Formula  Space group  System  expt.  Theory  Result
CuAl3  Pm-3m  -  -  PBEsol  c44 30.67 GPa; ν_VRH 0.326; longitudinal wave speed cL in a polycrystal 6.145 km/s; polycrystalline transverse sound velocity 3.122 km/s; Debye characteristic temperature from elastic data 424.7 K
RuAu  P-6m2, No. 187  -  -  PET-MAD-S 1.6 (machine-learned potential)  c44 57.63 GPa; ν_VRH 0.413; longitudinal wave speed cL in a polycrystal 4.026 km/s; polycrystalline transverse sound velocity 1.548 km/s; Debye characteristic temperature from elastic data 210.1 K
body-centered cubic tungsten  -  -  C44 = 151 GPa (bcc, single crystal, 298 K), Poisson's ratio = 0.27 (polycrystal, 298 K), longitudinal speed of sound = 5221 m/s (293 K), transverse speed of sound = 2.89 km/s (ultrasonic), Debye temperature = 400 K (bcc)  PBE  c44 145.3 GPa; ν_VRH 0.291; longitudinal wave speed cL in a polycrystal 5.178 km/s; polycrystalline transverse sound velocity 2.809 km/s; Debye characteristic temperature from elastic data 369.6 K
zinc-blende gallium arsenide  F-43m, No. 216  -  C44 = 59.4 GPa (zinc blende, 300 K), Poisson's ratio = 0.25, microindentation hardness = 721 kgf/mm² (zinc blende, 20 g load, PMT-3 microhardness tester), longitudinal speed of sound = 5.24 km/s, transverse speed of sound = 3.35 km/s (300 K), Debye temperature = 360 K (zinc blende, calorimetric)  PBEsol  c44 55.20 GPa; ν_VRH 0.243; Vickers hardness predicted by an empirical model 6.533 GPa; longitudinal wave speed cL in a polycrystal 4.904 km/s; polycrystalline transverse sound velocity 2.858 km/s; Debye characteristic temperature from elastic data 333.5 K
AlB2N2P  P3m1, No. 156  -  -  PET-OMat-S (machine-learned potential)  c44 25.25 GPa; ν_VRH 0.346; longitudinal wave speed cL in a polycrystal 9.570 km/s; polycrystalline transverse sound velocity 4.641 km/s; Debye characteristic temperature from elastic data 730.4 K
Y2ScInN4  R-3m  -  -  PET-MAD-S 1.6 (machine-learned potential)  c44 89.31 GPa; ν_VRH 0.241; longitudinal wave speed cL in a polycrystal 7.058 km/s; polycrystalline transverse sound velocity 4.122 km/s; Debye characteristic temperature from elastic data 574.9 K
TiHfC2  I41/amd, No. 141  -  -  PET-OMAD-S (machine-learned potential)  c44 130.9 GPa; ν_VRH 0.242; longitudinal wave speed cL in a polycrystal 7.051 km/s; polycrystalline transverse sound velocity 4.115 km/s; Debye characteristic temperature from elastic data 608.3 K
CsCl-type MgTl  -  -  -  PBEsol  c44 9.69 GPa; ν_VRH 0.428; longitudinal wave speed cL in a polycrystal 2.441 km/s; polycrystalline transverse sound velocity 0.868 km/s; Debye characteristic temperature from elastic data 102.2 K
Ga2PAs  R-3m, No. 166  in the unit cell of Al2PAs  -  GFN1-xTB (tight binding)  c44 62.23 GPa; ν_VRH 0.349; longitudinal wave speed cL in a polycrystal 5.436 km/s; polycrystalline transverse sound velocity 2.619 km/s; Debye characteristic temperature from elastic data 342.2 K
Ti2HfCN2  I4mm, No. 107  -  -  SevenNet-l3i5 (machine-learned potential)  c44 136.2 GPa; ν_VRH 0.257; longitudinal wave speed cL in a polycrystal 7.475 km/s; polycrystalline transverse sound velocity 4.277 km/s; Debye characteristic temperature from elastic data 642.6 K
BaCa2Sb2  P-3m1, No. 164  -  -  PET-MAD-S 1.6 (machine-learned potential)  c44 24.86 GPa; ν_VRH 0.242; longitudinal wave speed cL in a polycrystal 3.783 km/s; polycrystalline transverse sound velocity 2.205 km/s; Debye characteristic temperature from elastic data 214.7 K
alpha-tantalum hemicarbide  P-3m1, No. 164  at 6 GPa  -  PET-OMAD-S (machine-learned potential)  c44 100.5 GPa; ν_VRH 0.302; longitudinal wave speed cL in a polycrystal 5.170 km/s; polycrystalline transverse sound velocity 2.753 km/s; Debye characteristic temperature from elastic data 387.0 K
InAlN2  I-42d, No. 122  -  -  PET-OMAD-S (machine-learned potential)  c44 107.6 GPa; ν_VRH 0.303; Vickers hardness predicted by an empirical model 11.15 GPa; longitudinal wave speed cL in a polycrystal 6.866 km/s; polycrystalline transverse sound velocity 3.653 km/s; Debye characteristic temperature from elastic data 520.3 K
RuNbCN  R3m, No. 160  -  -  r2SCAN  c44 34.18 GPa; ν_VRH 0.352
Cr  Im-3m  -  C44 = 99 GPa (bcc, 298 K), Poisson's ratio = 0.21 (bcc), longitudinal speed of sound = 6.845 km/s, transverse speed of sound = 3999 m/s (bcc, polycrystal), Debye temperature = 630 K (bcc)  LDA  c44 104.1 GPa; ν_VRH 0.305; longitudinal wave speed cL in a polycrystal 7.766 km/s; polycrystalline transverse sound velocity 4.110 km/s; Debye characteristic temperature from elastic data 617.6 K
PbSnSSe  R3m, No. 160  -  -  PBEsol  c44 50.57 GPa; ν_VRH 0.263; longitudinal wave speed cL in a polycrystal 3.784 km/s; polycrystalline transverse sound velocity 2.145 km/s; Debye characteristic temperature from elastic data 239.7 K
ZrIrSi3  I4mm, No. 107  -  -  PET-OMAD-S (machine-learned potential)  c44 38.24 GPa; ν_VRH 0.379; longitudinal wave speed cL in a polycrystal 5.277 km/s; polycrystalline transverse sound velocity 2.333 km/s; Debye characteristic temperature from elastic data 312.4 K
LaIn  Pm-3m, No. 221  in the unit cell of YIn  -  LDA  c44 57.81 GPa; ν_VRH 0.402
Ta2VN3  P-6m2  -  -  r2SCAN  c44 240.4 GPa; ν_VRH 0.208; longitudinal wave speed cL in a polycrystal 7.425 km/s; polycrystalline transverse sound velocity 4.509 km/s; Debye characteristic temperature from elastic data 686.4 K
ilmenite-type MgSnO3  R-3  -  -  PBEsol  c44 72.20 GPa; Γ-point frequency of the computational cell's topmost phonon branch 615.3 cm-1; ν_VRH 0.280; longitudinal wave speed cL in a polycrystal 6.782 km/s; polycrystalline transverse sound velocity 3.751 km/s; Debye characteristic temperature from elastic data 553.8 K
beryllium  P63/mmc, No. 194  at 3 GPa  Be (P63/mmc) at ambient pressure: C44 = 162.5 GPa (single crystal, 298 K, adiabatic), Poisson's ratio = 0.08 (I-70A commercial grade), longitudinal speed of sound = 12.89 km/s (isotropic), transverse speed of sound = 8.71 km/s; Be (hexagonal, P63/mmc) at ambient pressure: Debye temperature = 1000 K (mean characteristic temperature)  PET-OMAD-S (machine-learned potential)  c44 156.4 GPa; ν_VRH 0.106; longitudinal wave speed cL in a polycrystal 12.83 km/s; polycrystalline transverse sound velocity 8.513 km/s; Debye characteristic temperature from elastic data 1408 K
wurtzite mercury telluride  -  -  HgTe (F-43m): Poisson's ratio = 0.35 (290 K, Hill average from single-crystal stiffnesses), longitudinal speed of sound = 2.76 km/s (298 K), Debye temperature = 141 K (from elastic constants, from ultrasonic elastic constants)  LDA  c44 11.87 GPa; ν_VRH 0.364; longitudinal wave speed cL in a polycrystal 2.865 km/s; polycrystalline transverse sound velocity 1.326 km/s; Debye characteristic temperature from elastic data 137.8 K
OsAl2  I4/mmm, No. 139  -  -  PBEsol  c44 194.7 GPa; ν_VRH 0.202; longitudinal wave speed cL in a polycrystal 6.409 km/s; polycrystalline transverse sound velocity 3.915 km/s; Debye characteristic temperature from elastic data 536.8 K
NbSiC2  P-4m2  -  -  PET-OMAD-S (machine-learned potential)  c44 59.97 GPa; ν_VRH 0.352; longitudinal wave speed cL in a polycrystal 7.593 km/s; polycrystalline transverse sound velocity 3.627 km/s; Debye characteristic temperature from elastic data 528.1 K
OsO2  P42/mnm  at 5 GPa  -  PET-OMAD-S (machine-learned potential)  c44 88.10 GPa; ν_VRH 0.385
KSnSb  P63mc, No. 186  -  -  PET-OMAD-S (machine-learned potential)  c44 13.84 GPa; ν_VRH 0.259; longitudinal wave speed cL in a polycrystal 2.990 km/s; polycrystalline transverse sound velocity 1.705 km/s; Debye characteristic temperature from elastic data 171.5 K
ZnSnSb2  I-42d  -  longitudinal speed of sound = 4.028 km/s (polycrystal, 295 K, ultrasonic pulse echo), transverse speed of sound = 2.302 km/s (polycrystal, 295 K, ultrasonic pulse echo), Debye temperature = 243 K (polycrystal, from elastic constants, from pulse-echo speeds of sound extrapolated to zero porosity)  PBE  c44 29.04 GPa; ν_VRH 0.269; longitudinal wave speed cL in a polycrystal 3.622 km/s; polycrystalline transverse sound velocity 2.036 km/s; Debye characteristic temperature from elastic data 211.5 K
scheelite-type NaO4Re  -  -  -  PET-OMAD-S (machine-learned potential)  c44 12.64 GPa; ν_VRH 0.302; longitudinal wave speed cL in a polycrystal 2.869 km/s; polycrystalline transverse sound velocity 1.528 km/s; Debye characteristic temperature from elastic data 210.9 K
B2 RhAl  Pm-3m  at 6 GPa  -  PBEsol  c44 132.6 GPa; ν_VRH 0.300; longitudinal wave speed cL in a polycrystal 6.783 km/s; polycrystalline transverse sound velocity 3.625 km/s; Debye characteristic temperature from elastic data 515.5 K
Li2CuPb  F-43m, No. 216  in the unit cell of Li2CuSn  -  PBEsol  c44 55.98 GPa; ν_VRH 0.293; longitudinal wave speed cL in a polycrystal 3.778 km/s; polycrystalline transverse sound velocity 2.044 km/s; Debye characteristic temperature from elastic data 275.4 K
rock-salt zirconium nitride  -  -  C44 = 138 GPa (rock salt), Poisson's ratio = 0.25, Debye temperature = 515 K (B1, calorimetric, computed per mole of metal atoms only, low-temperature specific heat)  LDA  c44 124.5 GPa; ν_VRH 0.256; longitudinal wave speed cL in a polycrystal 8.183 km/s; polycrystalline transverse sound velocity 4.683 km/s; Debye characteristic temperature from elastic data 684.6 K
zinc-blende ZnS  -  at 6 GPa  ZnS (F-43m) at ambient pressure: Poisson's ratio = 0.28 (Cleartran); ZnS (cubic, F-43m) at ambient pressure: C44 = 44.83 GPa (single crystal, 300 K, ultrasonic); ZnS (sphalerite, F-43m) at ambient pressure: transverse speed of sound = 2.56 km/s; ZnS (zinc blende, F-43m) at ambient pressure: Debye temperature = 329 K (from elastic constants); ZnS (β, F-43m) at ambient pressure: longitudinal speed of sound = 5.51 km/s  PBEsol  c44 48.00 GPa; ν_VRH 0.358; longitudinal wave speed cL in a polycrystal 5.768 km/s; polycrystalline transverse sound velocity 2.715 km/s; Debye characteristic temperature from elastic data 347.4 K